Calculated properties

formula & space group & case & method & volume [Å3/atom] & expt. \\
\hline
CuGaS2 & Pmn21 & - & RPBE+D3 & 16.2 & CuGaS2 (I-42d): volume 18.72 Å³/atom (diffraction) \\
Ru2 Ta1 Ti1 & P4/mmm & -0.5% uniaxial deformation along [001] & DFT (PBEsol) & 14.8 & - \\
C5 Hf4 W1 & R$\bar{3}$m & +1.6% uniaxial deformation along [0001] & DFT (PBE) & 12.0 & - \\
ordered BaTi$_{0.5}$Zr$_{0.5}$O$_3$ & P4/mmm & - & DFT (PBEsol) & 13.6 & - \\
Ag3 Ni2 Sr1 & P6/mmm & -0.5% equibiaxial strain in (0001) & MACE-MPA-0 (machine-learned potential) & 19.3 & - \\
ordered In$_{0.25}$Ga$_{0.75}$Sb & P3m1 & -1.5% equibiaxial strain in (0001) & DFT (PBEsol) & 29.4 & - \\
O6 Sr2 V1 W1 & Fm$\bar{3}$m & - & PBE+U & 13.2 & - \\
ordered In$_{0.75}$Ga$_{0.25}$Te$_{0.5}$Se$_{0.5}$ & F222 & +2% uniaxial deformation along [001] & DFT (r2SCAN) & 30.4 & - \\
SnSrHf2O6 & Amm2 & - & DFT (PBE) & 14.5 & - \\
Ag3 Au3 Sn2 & P$\bar{6}$m2 & - & MACE-MPA-0 (machine-learned potential) & 19.6 & - \\
ordered Ga$_{0.5}$Al$_{0.5}$N & Cm & -2.4% equibiaxial strain in (100) & DFT (PBE) & 10.8 & - \\
CaSO4 & F-43m & +2% uniaxial strain along [111] & RPBE & 26.7 & unstrained CaSO4 (Cmcm): volume 12.72 Å³/atom (diffraction) \\